First-principles data

HSE06 gives Nb$_{2}$As$_{4}$O$_{15}$ (P2$_{1}$, #4) a computed lowest direct bandgap of 5.48 eV.
HSE06 predicts that In$_{6}$TeO$_{12}$ (R$\bar{3}$, #148) has a computed lowest direct bandgap of 2.99 eV and a mass density of 7.19 g/cc.
HSE06 predicts that SnTiO$_{4}$ (P$\bar{4}$2$_{1}$m, #113) has a computed lowest direct bandgap of 3.50 eV and a computed band-gap energy (incl. SOC) of 3.50 eV.
When CoCu2O3 (Pmmn) is measured, the band gap is 1.34 eV (nanostructure, diffuse reflectance). r²SCAN gives CoCu$_{2}$O$_{3}$ (Pmmn, #59) a computed lowest direct bandgap of 0.85 eV.
In the lab, LaTaON2 (alloy, Imma) shows a band gap of 2.0 eV (optical measurement). HSE06 predicts that lanthanum tantalum oxynitride (P1, #1) has a computed lowest direct bandgap of 2.27 eV.
HSE06 predicts that cesium hydrosulfide (I4/m, #87) has a computed lowest direct bandgap of 4.56 eV and a computed band-gap energy (incl. SOC) of 4.56 eV.
r²SCANh gives SnNbP$_{3}$O$_{12}$ (R3, #146) (nonmagnetic calculation) a computed lowest direct bandgap of 4.65 eV and a mass density of 3.45 g/cc.
In the lab, Mg2GeO4 (Fd-3m) shows a density of 4.389 g/cm³ (spinel, single crystal, 298 K). In the lab, Mg2GeO4 (spinel, Fd-3m) shows an optical gap of 5.1 eV (film, spectroscopic ellipsometry). PBE0 predicts that Mg2GeO4 (Fd-3m) has a computed lowest direct bandgap of 5.99 eV, a computed band-gap energy (incl. SOC) of 5.98 eV, a mass density of 4.39 g/cc and an energy relative to competing phases of -15 meV/atom.
HSE06 predicts that ScGa3S6 (R3) has a computed lowest direct bandgap of 2.21 eV and a computed band-gap energy (incl. SOC) of 1.97 eV.
HSE06 predicts that SrSe$_{2}$S (P$\bar{4}$2$_{1}$m, #113) has a computed lowest direct bandgap of 2.10 eV and a computed band-gap energy (incl. SOC) of 1.96 eV.
HSE06 gives calcite-type indium borate a computed lowest direct bandgap of 5.21 eV, a mass density of 5.50 g/cc and an energy relative to competing phases of -81 meV/atom.
HSE06 predicts that CuCd2GaTe4 (I-42m) has a computed lowest direct bandgap of 1.29 eV.
HSE06 predicts that Sr2As2S5 (Pca21) has a computed lowest direct bandgap of 1.93 eV and a computed band-gap energy (incl. SOC) of 1.92 eV.
r²SCAN+rVV10 predicts that aluminum tetraoxycarbide (Cmc2$_{1}$, #36) has a computed lowest direct bandgap of 4.44 eV.
HSE06+D3 gives SrAg2SnSe4 (I222) a computed lowest direct bandgap of 1.10 eV, a computed band-gap energy (incl. SOC) of 0.49 eV, a mass density of 6.02 g/cc and an energy relative to competing phases of 25 meV/atom.
HSE06 gives Cs$_{2}$Ba$_{2}$C$_{3}$O$_{9}$ (I2$_{1}$3, #199) a computed lowest direct bandgap of 6.42 eV and a computed band-gap energy (incl. SOC) of 6.41 eV.